Computed values

Cd₆Se₅Te (P1), neutral V_Se (site 3 of 5), 24-atom cell, from the pure elements
functional: r2SCAN
ΔEf: 2.9 eV

SnGeBi₄Te₈ (Cm), two-dimensional crystal, 2 layers
functional: PBE+D3
remark: doubtful
electron work function: 5.1 eV

4H-silicon carbide (P6₃mc)
functional: PET-OMat-S (machine-learned potential)
mean atomic volume: 10 Å³ per atom
measured: SiC (R3m): volume 10.36 Å³/atom (diffraction)

ScBiSb₂Se₃Te₃, Pb_Sb (next to 2 Se and 4 Te) in a sheet, 1 in 4
functional: PBE
remark: doubtful
substitution energy: 0.1 eV

Cd₃Hg₃Se₂STe₃ (Cm)
functional: PBEsol
calculated density: 6.801 g/cm³
mean nearest-neighbour (NN) spacing: 2.635 Å
lattice parameter a: 7.676 Å
b: 13.30 Å
lattice constant c: 7.669 Å
interaxial angle β in the conventional cell: 109.5 °

3R-WS2 (R3m), Cr substituting for W, 1 in 16
functional: PET-OMat-S+D3(BJ) (machine-learned potential)
substitution energy: 0.5 eV

SrAlSi (P-6m2), (11-20) surface, 4.2 Å film
functional: MACE-MPA-0 (machine-learned potential)
γ_surf: 0.9 J m-2

(001)-oriented monoclinic copper(II) fluoride surface, 4.7 Å film
functional: RPBE
density of electronic states g(E) within roughly 0.2 eV on either side of the Fermi level: 1.042 states/eV per atom

cubic Laves phase yttrium dialuminide, Sn_Al, 1 in 16
functional: PBEsol+SOC
density of electronic states g(E) within roughly 0.4 eV on either side of the Fermi level: 0.481 states/eV per atom

(10-10)-oriented L11 NiCu surface (R-3m), 5.0 Å film
functional: optB88-vdW
remark: doubtful: it includes the strain energy of another functional's geometry
γ_surf: 2.4 J m-2

(010)-oriented cobalt diarsenide surface (P2₁/c), 8.7 Å film
functional: PBE
remark: doubtful: it includes the strain energy of another functional's geometry
γ_surf: 1.3 J m-2

YInSc₄N₆ (Cmmm)
functional: mBJ
calculated largest eigenvalue gap in the neighborhood of the Fermi level: 1.124 eV
calculated ε(lowest unoccupied) − ε(highest occupied): 1.124 eV

(101)-oriented ordered Pb₂Si₀.₅Ge₀.₅ surface (P4/mmm), 12.4 Å film
functional: PBE
mean nearest-neighbour (NN) spacing: 3.044 Å
extent of the slab's atomic coordinates along the surface normal: 10.16 Å
smallest interatomic separation: 2.994 Å

(001)-oriented rock-salt lutetium bismuthide surface (Fm-3m), 9.2 Å film
functional: vdW-DF-cx
γ_surf: 0.8 J m-2

ordered In₀.₂Ga₀.₈Sb (R3m)
functional: SevenNet-l3i5 (machine-learned potential)
mean atomic volume: 31 Å³ per atom

(100)-oriented silica surface (Pna2₁), 10.2 Å film
functional: MACE-MPA-0 (machine-learned potential)
γ_surf: 1.8 J m-2
measured: SiO2 (phase not stated): mean surface energy 0.2577 J/m² (powder, filler surface in air, sum of dispersion and polar components, gravimetric wetting measurement)